Computed values

hexagonal ordered InGa0.5Al0.5S3 in #187 | PBE+D3 | calculated band gap: 0.36 eV
CoAu2InBi in P3m1 | WC | net magnetic moment: 0.35 μB/atom
trigonal SnSi2C3 in #156 | r²SCAN+rVV10 | formation energy: 0.55 eV/atom
wurtzite Si0.5Ge0.5 in #186 | SevenNet-l3i5 (machine-learned potential) | shear modulus (Hill average): 38.52 GPa | Young's modulus (Hill average): 98.06 GPa | elastic constant C11: 127.4 GPa | elastic constant C12: 49.91 GPa | elastic constant C13: 39.59 GPa | elastic constant C33: 135.0 GPa
trigonal WSiC2 in #156 | SevenNet-l3i5 (machine-learned potential) | bulk modulus: 244 GPa
Sr2ZrSnO6 in I4/m | DFT (r2SCAN) | calculated band gap: 4.80 eV
hexagonal Ta4C3Si in #194 | PBE+rVV10L | calculated band gap: 0.00 eV
monoclinic Ta2MoVC4 in #12, under biaxial strain of -1% in the (001) plane | DFT (r2SCAN) | lattice constant a: 10.07 Å | lattice constant b: 3.071 Å | lattice constant c: 5.420 Å | density: 11.21 g/cm³ | mean distance to the nearest neighbour: 2.151 Å | shortest distance from C to its first shell of neighbours: 2.126 Å
brookite TiO2 in #61, under biaxial strain of +3% in the (100) plane | DFT (PBE) | longest distance from Ti to its first shell of neighbours: 2.181 Å | strain normal to the (100) plane: -2.752 %
trigonal CdHgZnTe3 in #156, under biaxial strain of -3.6% in the (0001) plane | PET-MAD-S 1.6 (machine-learned potential) | lowest optical phonon at the zone centre (negative if imaginary): 22.50 cm⁻¹
tetragonal Fe4Co3Mn in #123 | MACE-MPA-0 (machine-learned potential) | lowest optical phonon at the zone centre (negative if imaginary): 109.8 cm⁻¹
In3Te2S in P-3m1 | MACE-MPA-0 (machine-learned potential) | formation energy: -0.33 eV/atom
monoclinic ordered Hf0.125Ti0.875Si in #8, under uniaxial strain of -0.8% in the [010] direction | DFT (LDA) | density of states within about 0.4 eV of the Fermi level: 0.384 states/eV per atom | energy relative to the unstrained cell: 0.751 meV/atom | uniaxial stress, positive in tension: -1.812 GPa
CuMnO2 in P-1, on the lattice of NaMnO2 | DFT (r2SCAN) | density of states within about 0.4 eV of the Fermi level: 0.276 states/eV per atom
tetragonal LaAgTa2O7 in #119 | DFT (PBEsol) | calculated band gap: 1.39 eV
tetragonal ZrGeO4 in #115 | DFT (PBE) (remark: doubtful) | hole mass (harmonic mean over directions): 1.544 m_e
MgCdGaAl3O8 in R3m | PBE0@PBE | calculated band gap: 5.54 eV
PtSe2, freestanding sheet, +1.5% in-plane biaxial strain | DFT (PBEsol) | ionization energy: 5.71 eV
cubic PtGe in #216 | DFT (PBE) | density: 9.982 g/cm³ | mean distance to the nearest neighbour: 2.436 Å | lattice constant a: 5.627 Å | mean distance from the Pt site to its 4 nearest neighbours: 2.436 Å
tetragonal CaFe2PAs in #107, under uniaxial strain of -3% in the [100] direction | LAK | density of states within about 0.2 eV of the Fermi level: 0.464 states/eV per atom | energy relative to the unstrained cell: 10.36 meV/atom | uniaxial stress, positive in tension: -6.140 GPa
tetragonal RbK2Mn2F7 in #139, under biaxial strain of +1% in the (001) plane | DFT (r2SCAN) (remark: not the ground state) | lowest optical phonon at the zone centre (negative if imaginary): 60.81 cm⁻¹
monoclinic WPt6Al6 in #8, under biaxial strain of -2% in the (001) plane | PET-OMat-S (machine-learned potential) | volume: 16.0 Å³/atom
rhombohedral YSc2In2N5 in #166, uniaxially strained by +2% along [1-100], zero transverse strain | DFT (PBEsol) | hole mass (harmonic mean over directions): 0.418 m_e | energy relative to the unstrained cell: 5.258 meV/atom | uniaxial stress, positive in tension: 6.913 GPa
FeIr3Ni3Ge in P4mm | DFT (r2SCAN) (remark: not the ground state; doubtful: it includes the strain energy of another functional's geometry) | formation energy: -0.08 eV/atom
rock-salt ZrN in Fm-3m, +2.4% biaxial strain in the (001) plane | PET-MAD-S 1.6 (machine-learned potential) | lowest optical phonon at the zone centre (negative if imaginary): 414.0 cm⁻¹
cubic ordered KI0.75Cl0.25 in #221 | DFT (PBE) (remark: without LO-TO splitting) | highest zone-center phonon frequency: 116 cm-1
Ga5ScN6 in R3 | DFT (r2SCAN) | mean electron effective mass: 0.22 m_e
rhombohedral ordered Al0.5Sc0.25In0.25N in #160 | DFT (PBE) | density: 5.408 g/cm³ | mean distance to the nearest neighbour: 2.150 Å | lattice constant a: 3.081 Å | lattice constant c: 30.23 Å | mean distance from the Al site to its 6 nearest neighbours: 2.114 Å
tetragonal Ga3P2Sb in #119, biaxially strained by -4.5% in the (110) plane, cell otherwise fixed | DFT (PBEsol) | energy relative to the unstrained cell: 52.55 meV/atom | mean in-plane stress, positive in tension: -8.998 GPa
alpha-WP2 | DFT (PBEsol) | lattice constant a: 8.462 Å | lattice constant b: 3.150 Å | lattice constant c: 7.452 Å | density: 9.420 g/cm³ | mean distance to the nearest neighbour: 2.379 Å | β of the conventional cell: 119.2 °; vs lab value: a = 8.49, b = 3.162, c = 7.456 Å (alpha, monoclinic OsGe2-type, single crystal, single-crystal X-ray diffraction, on the paper's own axes), density = 9.3 g/cm³ (α)
B2 FeAl, under biaxial strain of -2% in the (110) plane | DFT (PBEsol) (remark: doubtful) | mean in-plane stress, positive in tension: -9.426 GPa
MgZn2O3 in C2/m, -1.5% biaxial strain in the (001) plane | rigid-ion Morse (force field) | volume: 9.0 Å³/atom